Formula	Space group	experiment	Method	Cell volume per atom [Å3/atom]
pyrite-type osmium(IV) sulfide	-	volume = 14.79 Å³/atom (diffraction)	PBE	15.1
clinopyroxene CrLiGe₂O₆	P2₁/c	volume = 10.79 Å³/atom (295 K, diffraction)	r²SCAN+D4	10.7
rock-salt titanium(IV) carbide	-	volume = 10.13 Å³/atom (diffraction)	OFR2	10.1
D022 TaAl3	I4/mmm	volume = 15.75 Å³/atom (293 K, diffraction)	vdW-DF2	16.4
zinc-blende indium monoantimonide	-	volume = 34.12 Å³/atom (diffraction)	r²SCAN+D4	34.8
strontium iron arsenide	I4/mmm	volume = 19.04 Å³/atom (diffraction)	PBE	18.9
Ga₃Co	P4₂/mnm	volume = 15.60 Å³/atom (diffraction)	PET-OMat (a learned potential that was trained on PBE), at its own relaxed structure and not DFT's	16.0
Ag₂KSbS₄	I-42m	volume = 25.01 Å³/atom (diffraction)	MS2	25.4
monoclinic gallium sesquioxide	-	volume = 10.44 Å³/atom (273 K, diffraction)	PBE	11.0
thallium lead triiodide	Cmcm	volume = 40.81 Å³/atom (diffraction)	PBEsol	39.6
carbon	Fd-3m	volume = 5.67 Å³/atom (293 K, diffraction)	LDA	5.5
C15 HfCo2	Fd-3m	volume = 13.68 Å³/atom (diffraction)	vdW-DF3-opt2	13.1